{"compound": "BaPdO2", "space_group": "P4/mmm", "method": "PBE", "remark": "doubtful", "D(E) averaged from about 0.4 eV below to about 0.4 eV above EF [states/eV per atom]": 0.521}
{"compound": "ZrTiVN3", "space_group": "P-3m1", "system": "P-3m1 order with 33% unlike pairs", "method": "PET-OMAD-S (machine-learned potential)", "shear sound speed (polycrystalline) [km/s]": 4.449, "Debye temperature derived from elastic moduli [K]": 690.0}
{"compound": "LiCuInS₃", "space_group": "Imm2", "method": "PBE", "D_calc [g/cc]": 4.046, "mean nearest-neighbor separation [angstrom]": 2.391, "cell parameter a [angstrom]": 3.608, "b [angstrom]": 4.503, "cell parameter along the c axis [angstrom]": 14.22, "Li-site bond length averaged over the 7 nearest neighbours [angstrom]": 2.884}
{"compound": "CoNiAs2", "space_group": "P-3m1", "system": "-2.4% uniaxial strain along [11-20], other dimensions held", "method": "r2SCAN", "D(E) averaged from about 0.2 eV below to about 0.2 eV above EF [states/eV per atom]": 0.623, "average Fermi velocity [10⁵ m/s]": 4.546}
{"compound": "Ga₂AlN₃", "space_group": "Cm", "system": "uniaxial [100] strain of +3%", "method": "HSE06@PBE", "computed minimum direct energy gap [eV]": 3.642, "observed": "Ga2AlN3 (alloy, P63mc): band gap = 4.09 eV (film, photoluminescence peak)"}
{"compound": "Ni3In2", "space_group": "R-3m", "system": "+1.2% shear strain between [11-20] and [1-100]", "method": "PET-OMAD-S (machine-learned potential)", "total energy per atom referenced to zero strain [meV per atom]": 0.361, "shear stress [GPa]": 0.657}
{"compound": "PtNiSi2", "space_group": "Pmc21", "system": "+1.6% biaxial strain in the (010) plane", "method": "PBE", "computed bandgap energy [eV]": 0.00}
{"compound": "VFeP", "space_group": "F4̄3m", "method": "PBEsol", "ν (Hill average)": 0.283, "longitudinal sound speed in the polycrystalline material [km/s]": 7.952, "shear sound speed (polycrystalline) [km/s]": 4.372, "Debye temperature derived from elastic moduli [K]": 626.9}